a hexagonal CdTe(10-10) slab (12.1 Å slab) was studied in PBEsol+D3(BJ) (remark: doubtful: it includes the strain energy of another functional's geometry), where its surface energy equals 0.41 J/m².
Within GGA-PBE, a Li3AuS2(010) slab [No. 72] (11.2 Å slab) is found to have an ionization energy of 4.15 eV.
MnP-type PdGe was studied in GGA-PBEsol, where its lattice constant a equals 5.764 Å, its lattice constant b equals 3.529 Å, its lattice constant c equals 6.221 Å, its density equals 9.398 g/cm³, its mean distance to the nearest neighbour equals 2.487 Å and its shortest distance between two atoms equals 2.487 Å. When it is measured, a = 5.8, b = 3.5 Å (powder, X-ray diffraction, on the paper's own axes).
A substitutional nitrogen impurity at the oxygen site (site 2 of 4) in CdSn5O6 [No. 25] (16.7% N doping) was studied in PBE+D3(BJ), where its lattice constant a equals 3.621 Å, its lattice constant b equals 12.17 Å, its lattice constant c equals 4.784 Å, its mean distance from the doped site to its 4 nearest neighbours equals 2.214 Å and its change in volume per atom equals 1.198 %.
a TiCoCu2(110) slab [No. 47] (4.3 Å slab) was studied in DFT-LDA, where its spin polarisation near the Fermi level equals -23.78 %.
cubic SrTiO3 was studied in TPSS, where its calculated widest gap near the Fermi level equals 1.916 eV and its calculated gap between filled and empty levels equals 1.916 eV. In experiments on SrTiO3 (Pm-3m), the band gap is 3.2 eV (bulk).
WMoGe2Si2 [C2/m] was studied in PET-OMat-S (machine-learned potential), where its shear modulus (Hill average) equals 139.8 GPa, its Young's modulus (Hill average) equals 334.3 GPa, its Poisson's ratio (Hill average) equals 0.196, its longitudinal speed of sound in a polycrystal equals 6.337 km/s, its transverse speed of sound in a polycrystal equals 3.898 km/s and its elastic Debye temperature equals 525.5 K.
an Al3PAsSb(11-20) slab [No. 156] (8.2 Å slab) was studied in rSCAN (remark: doubtful: it includes the strain energy of another functional's geometry), where its surface energy equals 0.70 J/m².
Within r²SCAN, a MoFe2B4(001) slab [No. 71] (6.3 Å slab) (remark: doubtful: it includes the strain energy of another functional's geometry) is found to have a surface energy of 2.06 J/m².
a NaMnSb(100) slab [No. 129] (8.7 Å slab) was studied in GGA-PBEsol (remark: not the ground state), where its calculated band gap equals 0.00 eV.
A 2D sheet of SnGeBi4Te8 [No. 12] (2 layers thick) was studied in DFT-LDA, where its electron effective mass equals 0.09 electron masses.
Within GGA-PBE, a WGeSi(001) slab [No. 12] (18.3 Å slab) is found to have a density of states within about 0.2 eV of the Fermi level of 0.374 states/eV per atom.